Task: estimate the r²SCAN result for RbHB2P2O9 (P2_1/c, no. 14) (temperature: 600 K).
Answer: lattice thermal conductivity 1.3 W/(m K), κ_L (isotopically pure) 1.3 W/(m K), κ_ph with boundary scattering for 100 nm grains 1.3 W/(m K), lattice thermal diffusivity 0.48 mm²/s, heat capacity at constant volume (C_v) 2.73 MJ/(m³ K) and mode-heat-capacity-weighted average anharmonic linewidth as a percentage of frequency 6.8

Task: estimate the r²SCAN result for Ba2CuUO6 (I4/m) (at 300 K).
Answer: lattice thermal conductivity 2.1 W/(m K), κ_L (isotopically pure) 2.1 W/(m K), κ_ph with boundary scattering for 100 nm grains 2.0 W/(m K), lattice thermal diffusivity 0.90 mm²/s, heat capacity at constant volume (C_v) 2.37 MJ/(m³ K) and mode-heat-capacity-weighted average anharmonic linewidth as a percentage of frequency 3.9

In the lab, MgO (Fm-3m) shows a thermal conductivity of 38 W/(m K) (polycrystal, 311 K, spectroscopically pure).
Task: estimate the r²SCAN result for B1 MgO (temperature: 300 K).
Answer: lattice thermal conductivity 58 W/(m K), κ_L (isotopically pure) 66 W/(m K), κ_ph with boundary scattering for 100 nm grains 34 W/(m K), lattice thermal diffusivity 18 mm²/s, heat capacity at constant volume (C_v) 3.28 MJ/(m³ K) and mode-heat-capacity-weighted average anharmonic linewidth as a percentage of frequency 0.72

Q: What does r²SCAN give for melilite-type Be2Dy2GeO7 (temperature: 600 K)?
A: The lattice thermal conductivity is 2.9 W/(m K), the κ_L (isotopically pure) is 2.9 W/(m K), the κ_ph with boundary scattering for 100 nm grains is 2.2 W/(m K), the lattice thermal diffusivity is 0.85 mm²/s, the heat capacity at constant volume (C_v) is 3.39 MJ/(m³ K) and the mode-heat-capacity-weighted average anharmonic linewidth as a percentage of frequency is 4.5.

In experiments on YAl3(BO3)4 (R32), the thermal conductivity is 11.891 W/(m K) (single crystal, along a).
Q: What does r²SCAN give for YAB (YAl3(BO3)4) (R32) (at 300 K)?
A: The lattice thermal conductivity is 10 W/(m K), the κ_L (isotopically pure) is 10 W/(m K), the κ_ph with boundary scattering for 100 nm grains is 7.6 W/(m K), the lattice thermal diffusivity is 3.9 mm²/s, the heat capacity at constant volume (C_v) is 2.69 MJ/(m³ K) and the mode-heat-capacity-weighted average anharmonic linewidth as a percentage of frequency is 1.0.

Q: What does r²SCAN give for Ru2ZnBa3O9 (P-3m1, no. 164) (temperature: 300 K)?
A: The lattice thermal conductivity along the a axis is 4.4 W/(m K), the lattice thermal conductivity along [010] is 4.4 W/(m K) and the c-axis lattice thermal conductivity is 4.0 W/(m K).

Task: estimate the r2SCAN+U result for perovskite MnSmO3 (temperature: 600 K).
Answer: lattice thermal conductivity 3.4 W/(m K), κ_L (isotopically pure) 3.4 W/(m K), κ_ph with boundary scattering for 100 nm grains 2.8 W/(m K), lattice thermal diffusivity 1.0 mm²/s, heat capacity at constant volume (C_v) 3.30 MJ/(m³ K) and mode-heat-capacity-weighted average anharmonic linewidth as a percentage of frequency 4.0

Experiment gives MnPS3 (C2/m) a thermal conductivity of 6.3 W/(m K) (single crystal, in the basal plane, 300 K, time-resolved magneto-optical Kerr effect) and a thermal conductivity of 1.1 W/(m K) (single crystal, along c, 300 K, time-resolved magneto-optical Kerr effect).
Q: What does r2SCAN+rVV10 give for MnPS3 (P-31m, no. 162) (temperature: 300 K)?
A: The lattice thermal conductivity along the a axis is 6.5 W/(m K), the lattice thermal conductivity along [010] is 6.5 W/(m K) and the c-axis lattice thermal conductivity is 1.7 W/(m K).

Q: What does r2SCAN+U give for CaLaFeTiO6 (Pc) (at 300 K)?
A: The lattice thermal conductivity along the a axis is 3.8 W/(m K), the lattice thermal conductivity along [010] is 3.2 W/(m K) and the c-axis lattice thermal conductivity is 3.8 W/(m K).

Task: estimate the r2SCAN+rVV10 result for AlSr3P3 (Pnma, no. 62) (temperature: 600 K).
Answer: lattice thermal conductivity along the a axis 0.97 W/(m K), lattice thermal conductivity along [010] 2.1 W/(m K) and c-axis lattice thermal conductivity 1.1 W/(m K)

Q: What does r²SCAN give for Al2ScCON (R-3m, no. 166) (temperature: 600 K)?
A: The lattice thermal conductivity along the a axis is 15 W/(m K), the lattice thermal conductivity along [010] is 15 W/(m K) and the c-axis lattice thermal conductivity is 9.6 W/(m K).

Task: estimate the r2SCAN+rVV10 result for Ga2SeS2 (I41md) (at 300 K).
Answer: lattice thermal conductivity 4.3 W/(m K), κ_L (isotopically pure) 4.4 W/(m K), κ_ph with boundary scattering for 100 nm grains 2.1 W/(m K), lattice thermal diffusivity 2.8 mm²/s, heat capacity at constant volume (C_v) 1.54 MJ/(m³ K) and mode-heat-capacity-weighted average anharmonic linewidth as a percentage of frequency 1.3